First-principles data

hcp cadmium metal, under 3 GPa
functional: optB86b-vdW
density of states within about 0.2 eV of the Fermi level: 0.240 states/eV per atom
mean Fermi velocity: 13.23 10⁵ m/s
Drude plasma energy (mean over directions): 8.032 eV
Drude plasma energy (in the basal plane): 7.656 eV
Drude plasma energy (along c): 8.735 eV
resistivity times mean free path, ρλ (mean over directions): 11.99 10⁻¹⁶ Ω m²

NaGeCl3 (R3c)
functional: hybrid DFT (HSE06)
theoretical band gap: 4.76 eV

Pt3BaP (P4mm), with the lattice vectors of SrPt3P
functional: DFT (PBEsol)
phonon-limited resistivity at 300 K: 38.1 μΩ cm

InTlThF6 (P-6)
functional: hybrid DFT (HSE06)
remark: doubtful: it includes the strain energy of another functional's geometry
energy of mixing from ThTl2F6 and ThIn2F6 in the P-62m structure: -0.079 meV/atom

ZnMoTiHf (P4mm)
functional: optB88-vdW
energy of formation: -0.21 eV/atom

CuLi (Pm-3m)
functional: DFT (PBEsol)
remark: without LO-TO splitting
top optical phonon: 399 cm-1

PbPtS2Se (C2/m)
functional: r²SCAN+rVV10
shear modulus (Hill average): 11.07 GPa
Young's modulus (Hill average): 29.20 GPa
Poisson's ratio (Hill average): 0.319

Sc3InN4 (P4/mmm), +1.5% uniaxial strain along [001]
functional: hybrid DFT (HSE06)
theoretical band gap: 1.40 eV

Mo2SiGe (Cmmm)
functional: OFR2
density of states within about 0.2 eV of the Fermi level: 0.820 states/eV per atom
mean Fermi velocity: 5.302 10⁵ m/s

Ge4SSeTe2 (R-3m), under 1.5 GPa
functional: DFT (PBEsol)
volume: 22.3 Å³/atom

CSi3 (P-6m2), ε_biax = +0.75% in the (0001) plane
functional: PET-OMat-S (machine-learned potential)
volume: 14.9 Å³/atom

Zn4Cu6VTa (I4/mmm)
functional: DFT (r2SCAN)
remark: doubtful
energy of mixing from TaCu3Zn2 and VCu3Zn2 in the P4/mmm structure: -0.643 meV/atom

SnInI2Br (Cm)
functional: DFT (r2SCAN)
energy of formation: -0.74 eV/atom

InNbMg2 (P4/mmm)
functional: r²SCAN+SOC
energy of formation: -0.03 eV/atom

ScInN2 (P4/nmm)
functional: PET-OMat-S (machine-learned potential)
energy of formation: -0.82 eV/atom

wurtzite CdTe (P63mc)
functional: hybrid DFT (HSE06)
theoretical band gap: 1.55 eV
expt.: CdTe (P63mc): band gap 1.47 eV (film, UV-Vis absorption)

Ga4Ni2Y (I4/mmm)
functional: hybrid DFT (HSE06)
volume: 15.3 Å³/atom

CaZnW2O8 (I-4)
functional: DFT (r2SCAN)
highest zone-centre vibration of the computed cell: 914.4 cm⁻¹

ZrTiC (P3m1)
functional: DFT (r2SCAN)
volume: 15.4 Å³/atom

Tl2LaAcSe2S2 (P2/m), strained +1.5% in shear between [010] and [100]
functional: HSE12
theoretical band gap: 2.78 eV

TiGeSi (Imm2)
functional: DFT (PBEsol)
volume: 14.7 Å³/atom

Zn3AuSc3Si2 (P-62m)
functional: PET-MAD-S 1.6 (machine-learned potential)
remark: without LO-TO splitting
top optical phonon: 313 cm-1

AlN (aluminum nitride) (F-43m), strained +3.6% in shear between [001] and [110]
functional: BEEF-vdW
energy relative to the unstrained cell: 7.925 meV/atom
shear stress: 6.600 GPa

B7N6As (R3m)
functional: DFT (PBEsol)
volume: 7.2 Å³/atom

Ba2SrCaTe4 (I4/mmm)
functional: MS-B86bl
volume: 41.0 Å³/atom

Cu2Pt5Pd (I4/mmm)
functional: PET-OMat-S (machine-learned potential)
energy of formation: -0.11 eV/atom

IrMoSr (P4/nmm)
functional: HSE12s
elastic constant C33: 64.88 GPa
elastic constant C44: 29.54 GPa
Poisson's ratio (Hill average): 0.317
longitudinal speed of sound in a polycrystal: 3.704 km/s
transverse speed of sound in a polycrystal: 1.916 km/s
elastic Debye temperature: 221.4 K

NbTiHfC3 (I4mm)
functional: DFT (PBEsol)
energy of formation: -0.85 eV/atom

Mg2Te3O (P21)
functional: hybrid DFT (HSE06)
theoretical smallest direct gap: 1.987 eV

Li2PdO2 (Immm)
functional: DFT (r2SCAN)
volume: 10.3 Å³/atom
expt.: volume 10.41 Å³/atom (diffraction)

Sr2CuO3 (distrontium cuprate) (Immm)
functional: DFT (PBEsol)
bulk modulus: 108 GPa

GeSi2C3 (Cm), ε_biax = +1% in the (001) plane
functional: GFN1-xTB (tight binding)
volume: 12.1 Å³/atom